Simulation summary

At the r2SCAN+rVV10 level, C15H8Br2O3 (P-1) shows a cell volume per atom of 11.6 Å^3/atom.
According to DFT (r2SCAN), LaZnAl6 (P4/mmm) has a cell volume per atom of 20.1 Å^3/atom.
According to r2SCAN+rVV10, ordered Ga₀.₈Al₀.₂Sb (R3m) has a cell volume per atom of 28.6 Å^3/atom.
At the DFT (r2SCAN) level, Ag₂TiF₈ (P-3m1) shows a cell volume per atom of 13.9 Å^3/atom.
At the r2SCAN+rVV10 level, RbK₂PaS₄ (P2/m) shows a cell volume per atom of 29.4 Å^3/atom.
According to DFT (r2SCAN), KAu₂O₄ (I4₁/a) has a cell volume per atom of 15.4 Å^3/atom.
At the DFT (r2SCAN) level, TiCu₅Zn₂ (I4/mmm) shows a cell volume per atom of 12.6 Å^3/atom.
Measurements on Li2CuO2 (Immm) find a volume of 9.62 Å³/atom (diffraction). At the DFT (r2SCAN) level, Li2CuO2 (C2/m) shows a cell volume per atom of 9.1 Å^3/atom.
At the DFT (r2SCAN) level, Ag₂HgO₄ (I4₁/a) shows a cell volume per atom of 12.8 Å^3/atom.
According to r2SCAN+rVV10, (SBr₃)(AsF₆) (P2₁/c) has a cell volume per atom of 19.1 Å^3/atom.
Experimentally, ZnMoTeO6 (P21212) has a volume of 13.16 Å³/atom (293 K, diffraction). At the r2SCAN+rVV10 level, ZnMoTeO₆ (P2₁2₁2) shows a cell volume per atom of 12.9 Å^3/atom.
According to r2SCAN+rVV10, C2HCsN8 (Pc) has a cell volume per atom of 13.3 Å^3/atom.
According to r2SCAN+rVV10, Cs₃Pb₂Cl₇ (I4/mmm) has a cell volume per atom of 37.0 Å^3/atom.
According to r2SCAN+rVV10, Tl2CdSnSe4 (I-42m) has a cell volume per atom of 27.9 Å^3/atom.
According to DFT (r2SCAN), KSiF₅ (Imm2) has a cell volume per atom of 16.7 Å^3/atom.
At the r2SCAN+rVV10 level, C14H9Cu2N5S2 (P-1) shows a cell volume per atom of 10.7 Å^3/atom.
At the r2SCAN+U level, NaTlWF6 (P-31c) shows a cell volume per atom of 18.6 Å^3/atom.
At the DFT (r2SCAN) level, BaSrYBiO₆ (F-43m) shows a cell volume per atom of 15.6 Å^3/atom.
According to DFT (r2SCAN), Rb3RuO5 (P3121) has a cell volume per atom of 19.2 Å^3/atom.
At the DFT (r2SCAN) level, Sc₄PtGaO (Cmcm) shows a cell volume per atom of 18.1 Å^3/atom.
At the DFT (r2SCAN) level, Sr2MgPuS5 (Cmc21) shows a cell volume per atom of 24.4 Å^3/atom.
At the DFT (r2SCAN) level, Sr4PtAg (P4/mmm) shows a cell volume per atom of 36.2 Å^3/atom.
According to DFT (r2SCAN), Mg₈IrGe₂ (C2/m) has a cell volume per atom of 19.3 Å^3/atom.
At the r2SCAN+U level, SrAg₂CoF₈ (P1) shows a cell volume per atom of 13.7 Å^3/atom.